Computed values

rutile SnO2 (P42/mnm); DFT (PBEsol); lattice parameter along the a axis: 4.770 Å; c-axis length: 3.213 Å; density ρ: 6.846 g/cm3; average nearest-neighbor distance: 2.066 Å [experiment: a = 4.737, c = 3.185 Å (tetragonal), density 6.99 g/cm³ (cassiterite, gem-quality mineral)]
A-type Y₂O₃, at 5 GPa; DFT (PBE); electron effective mass: 0.81 m_e
2H-MoTe₂ (P6₃/mmc), +2% uniaxial deformation along [112̄0], cell otherwise fixed; rev-vdW-DF2 (remark: without LO-TO splitting); highest Γ-point phonon frequency: 283 cm⁻¹ [experiment: unstrained MoTe2 (P63/mmc): highest zone-centre phonon 290 cm⁻¹ (micro-Raman)]
Ta₂O₅ (Cm), uniaxial strain ε = +0.8% along [001]; DFT (PBE); electron effective mass: 2.28 m_e
CuAgIn₅Sn (P4mm), at 0.5 GPa; SevenNet-0 (machine-learned potential); atomic volume: 23 Å3/atom
Cd₄SeS₃ (Pm3̄m); DFT (PBE) (remark: doubtful); N(E) within ~0.2 eV of E_F: 0.062 states/eV per atom
α-alane (AlH₃), (101̄0) in-plane biaxial strain of -0.75%; PET-OMAD-S (machine-learned potential); atomic volume: 8 Å3/atom [experiment: unstrained AlH3 (Pnnm): volume 9.52 Å³/atom (293 K, diffraction)]
CaIrSi₃ (I4mm); MACE-MPA-0 (machine-learned potential); ΔH_f: -0.6 eV/atom
Ga₃AlNAs₃ (Cm); AM05 (remark: doubtful); N(E) within ~0.2 eV of E_F: 0.045 states/eV per atom
Pt₂TlZn (P4/mmm), in the Pt₂CdZn lattice; DFT-LDA; computed bandgap energy: 0.0 eV
FeNiB (Ima2), at 16 GPa; SCAN; magnetic moment per atom: 0.9 μB per atom
GaAl3Sb4 (P-4m2), at 2 GPa; DFT-LDA (remark: doubtful); electron effective mass: 0.14 m_e